Calculated properties

We ran r²SCAN+rVV10 on NbMoO₅Cl [Pm] and found that its total magnetic moment per atom is 0.00 μB/atom.

We ran r²SCAN+rVV10 on Au2S [Pbcm] and found that its formation energy per atom is -0.04 eV per atom.

When TlPm₂I₂ [R-3m] is calculated with r²SCAN, from the optical spectrum, the ω_p,intra is 2.15 eV.

We ran r2SCAN meta-GGA on Li₃BaCu₂Si₂ [R-3m] (wavelength: 633, thickness: 10) and found that its color coordinate a* is -14, its CIE b* is 23, its chroma is 27, its α_sol (flat surface) is 48 %, its visible light transmittance of a film 10 nm thick is 46 % and its hyperbolic window width ΔE is 0.61 eV.

When Na4CuAu [I422] is calculated with r2SCAN meta-GGA, the total magnetic moment per atom is 0.00 μB/atom.

We ran HSE06 hybrid DFT on Tl₃BO₃ (thallium(I) orthoborate) [P6₃/m] and found that its theoretical smallest direct band-gap energy E_g,dir is 2.21 eV.

We ran GGA-PBEsol on NiIrBe₂ [Fm-3m] and found that its electrical resistivity due to phonon scattering at room temperature along the least resistive direction is 3.31 μΩ cm, its resistivity anisotropy ρ_max/ρ_min is 1.00, its Ziman resistivity ρ_e-ph at T = 77 K is 0.41 μΩ cm, its temperature coefficient of the phonon-limited resistivity at room temperature is 0.42 % per K, its Drude transport lifetime τ_tr at room temperature is 30.1 fs and its ħω_p (PBEsol) is 7.01 eV.

We ran a calculation of effective masses (r²SCAN on HSE06's structure, without spin-orbit coupling) on ordered In₂Ge₀.₅Si₀.₅S₂ [P3m1] and found that its splitting between the spin-up and spin-down valence band maxima is 0.00 eV and its r2SCAN mean effective mass m* of the heavier carrier type is 0.57 mₑ.

When Li₃PdTl₂ [P4/mmm] is calculated with phonons alone in PBEsol, at 300 K, the electron mean free path at room temperature is 9.5 nm.

When TiWO5 [Cmcm] is calculated with r2SCAN meta-GGA, the total magnetic moment per atom is 0.00 μB/atom.

When Mg₂PtO₄ [Imma] is calculated with GW (G0W0 from r²SCAN), the theoretical VBM–CBM gap is 3.45 eV.

We ran r2SCAN meta-GGA on Na₂Hg₃SnBi₄ [Cm] (remark: only rough, in a semimetal) and found that its median-to-maximum ratio of the plasma frequencies along the three principal axes is 0.49.

When ordered Ba₀.₅Sr₀.₅Bi₃ [Fm-3m] is calculated with r²SCAN+rVV10, from the optical spectrum, the ω_p,intra is 6.40 eV.

When In₂Se₃ (indium(III) selenide) [R3m] is calculated with HSE06 hybrid DFT, the theoretical VBM–CBM gap is 1.33 eV. As measured, it has a band gap of 1.25 eV (alpha (3R), rhombohedral layered, 300 K, scanning tunnelling spectroscopy).

When Na₃HgTl [R3m] is calculated with phonons alone in PBEsol, at 300 K, the electron mean free path at room temperature is 6.0 nm.

When K₂Au [I4/mcm] is calculated with r2SCAN meta-GGA, the minimum plasma energy over polarizations is 2.29 eV, the α_sol (flat surface) is 59 %, the −ε_1/ε_2 at 633 nm is 0.00, the reflectance at 633 nm is 38 % and the visible light transmittance of a film 10 nm thick is 73 %.

We ran r2SCAN meta-GGA on Na₄BN₂(N₃) [P2/m] and found that its total magnetic moment per atom is 0.00 μB/atom.

When Mg₂Rh₅ZnB₂ [P4/mbm] is calculated with r2SCAN meta-GGA, the theoretical VBM–CBM gap is 0.00 eV.

We ran r2SCAN meta-GGA on LiSnBr₃ [R3c] (remark: without LO-TO splitting) and found that its highest Γ-point phonon frequency is 253 cm^-1.

When CsPd₂H [Fd-3m] is calculated with r2SCAN meta-GGA, the total magnetic moment per atom is 0.00 μB/atom.

We ran r2SCAN meta-GGA on Cd5Se4I2 [Pm] and found that its CBM effective mass is 0.17 mₑ.

When Sr₃Hg₆Cd₅Te₂ [R-3m] (wavelength: 633, thickness: 10) is calculated with r²SCAN+rVV10, the minimum plasma energy over polarizations is 0.47 eV, the reflectance at 633 nm is 70 %, the −ε_1/ε_2 at 633 nm is 0.27, the CIELAB lightness is 89, the color coordinate a* is -3 and the CIE b* is 7.

We ran r²SCAN+rVV10 on KTe₃ [Cmcm] and found that its ρ is 4.84 g/cm³, its E_compound − E_competing phases is 91 meV/atom, its energy of cohesion is 2.56 eV per atom and its DOS at the Fermi level is 0.42 per eV per atom.

When Tl₂Te₃ (dithallium tritelluride) [Pnma] is calculated with r2SCAN meta-GGA, the total magnetic moment per atom is 0.00 μB/atom.